With r²SCAN+rVV10, we obtain for matlockite-type NdOCl a density of 5.90 g/cm³ and an energy above competing phases of -204 meV/atom.
With r²SCAN, we obtain for FrPaO₃ (No. 221) a shear modulus of 72 GPa and a Young's modulus of 185 GPa.
With r²SCAN+U, we obtain for NiPdO₂ (No. 47) a formation energy of -0.77 eV/atom.
Measurements on Zr3Al2 (P42/mnm) find a formation enthalpy of -245 kJ/mol (tetragonal Al2Zr3 type (tP20), 298 K, solution calorimetry in liquid Al). Calculations on Zr₃Al₂ (No. 136) with GGA-PBEsol yield a formation energy of -0.40 eV/atom.